DFT results

CsScS2O8 (P-3m1); r²SCAN; a 5.288 angstrom; lattice parameter c 8.488 angstrom; crystal density 2.989 g/cm3; average nearest-neighbor distance ⟨d_NN⟩ 1.666 angstrom [experimental value: CsScS2O8 (trigonal, anhydrous alum type, P321): density 3.065 g/cm³ (293 K, pycnometry)]
NbCrN (P4/nmm), -2% [001] uniaxial strain; r²SCAN; a 3.019 angstrom; lattice parameter c 7.211 angstrom; crystal density 8.028 g/cm3; average nearest-neighbor distance ⟨d_NN⟩ 2.053 angstrom; shortest Cr–X distance (X in the first shell) 2.002 angstrom; first-shell Cr bond distance (max.) 2.002 angstrom [experimental value: unstrained NbCrN (Z-phase, P4/nmm): a = 3.037, c = 7.391 Å]
LiPdH (P4/mmm); r²SCAN; a 2.776 angstrom; lattice parameter c 3.927 angstrom; crystal density 6.274 g/cm3; average nearest-neighbor distance ⟨d_NN⟩ 1.963 angstrom
ScHfAu4 (P4/mmm); r²SCAN; a 3.550 angstrom; lattice parameter c 8.715 angstrom; crystal density 15.29 g/cm3; average nearest-neighbor distance ⟨d_NN⟩ 2.883 angstrom
PdCu (R-3m); r²SCAN; a 4.214 angstrom; lattice parameter c 5.160 angstrom; crystal density 10.67 g/cm3; average nearest-neighbor distance ⟨d_NN⟩ 2.580 angstrom; average distance from Pd to its 8 nearest neighbors 2.580 angstrom
tungsten trioxide (Pbcm), +1.5% [100] uniaxial strain; HSE06; a 3.960 angstrom; b lattice parameter 7.614 angstrom; lattice parameter c 7.413 angstrom; crystal density 6.891 g/cm3; average nearest-neighbor distance ⟨d_NN⟩ 1.783 angstrom; shortest O–X distance (X in the first shell) 1.737 angstrom [experimental value: unstrained WO3 (monoclinic, P21/c): density 7.2 g/cm³]
AgInSn (P2/m); PBEsol; a 6.685 angstrom; b lattice parameter 3.086 angstrom; lattice parameter c 6.779 angstrom; crystal density 8.414 g/cm3; average nearest-neighbor distance ⟨d_NN⟩ 2.964 angstrom; conventional unit-cell parameter β 105.5 deg
InAsS (P21/m); r²SCAN; a 4.026 angstrom; b lattice parameter 3.882 angstrom; lattice parameter c 8.517 angstrom; crystal density 5.553 g/cm3; average nearest-neighbor distance ⟨d_NN⟩ 2.534 angstrom; conventional unit-cell parameter β 94.77 deg
InAl5AsSb5 (P3m1), under biaxial strain of -1.5% in the (11-20) plane; HSE06; a 4.318 angstrom; lattice parameter c 20.99 angstrom; crystal density 4.519 g/cm3; average nearest-neighbor distance ⟨d_NN⟩ 2.608 angstrom; shortest As–X distance (X in the first shell) 2.437 angstrom; first-shell As bond distance (max.) 2.651 angstrom
Co2RuSi2 (I4/mmm), under biaxial strain of +2% in the (001) plane; r²SCAN; a 3.551 angstrom; lattice parameter c 9.771 angstrom; crystal density 7.417 g/cm3; average nearest-neighbor distance ⟨d_NN⟩ 2.308 angstrom; shortest Co–X distance (X in the first shell) 2.194 angstrom; first-shell Co bond distance (max.) 2.511 angstrom
CS14 (R-3m), at 4.5 GPa; HSE06+D3; a 10.05 angstrom; lattice parameter c 10.80 angstrom; crystal density 2.431 g/cm3; average nearest-neighbor distance ⟨d_NN⟩ 1.927 angstrom; shortest S–X distance (X in the first shell) 1.539 angstrom; first-shell S bond distance (max.) 2.024 angstrom [experimental value: CS14 (R-3m) at ambient pressure: a = 10.668, c = 11.551 Å (diffraction)]
Sr2SnS3 (C2/c); r²SCAN; a 13.40 angstrom; b lattice parameter 6.033 angstrom; lattice parameter c 8.462 angstrom; crystal density 3.992 g/cm3; average nearest-neighbor distance ⟨d_NN⟩ 2.864 angstrom; conventional unit-cell parameter β 108.4 deg
CsRbOsO2F4 (Cm), under biaxial strain of -1.5% in the (001) plane; r²SCAN; a 10.27 angstrom; b lattice parameter 6.161 angstrom; lattice parameter c 4.974 angstrom; crystal density 5.454 g/cm3; average nearest-neighbor distance ⟨d_NN⟩ 2.130 angstrom; shortest Cs–X distance (X in the first shell) 3.027 angstrom
MgSiPAs (Cc); r²SCAN; a 8.230 angstrom; b lattice parameter 8.232 angstrom; lattice parameter c 6.596 angstrom; crystal density 2.977 g/cm3; average nearest-neighbor distance ⟨d_NN⟩ 2.352 angstrom; conventional unit-cell parameter β 127.8 deg
VRhSb (F-43m), at 2.5 GPa; r²SCAN; a 6.014 angstrom; crystal density 8.415 g/cm3; average nearest-neighbor distance ⟨d_NN⟩ 2.604 angstrom
Ta4Mo (R-3m), +0.75% [11-20] uniaxial strain; r²SCAN; a 4.617 angstrom; lattice parameter c 14.16 angstrom; crystal density 15.54 g/cm3; average nearest-neighbor distance ⟨d_NN⟩ 2.768 angstrom; shortest Ta–X distance (X in the first shell) 2.744 angstrom; first-shell Ta bond distance (max.) 3.253 angstrom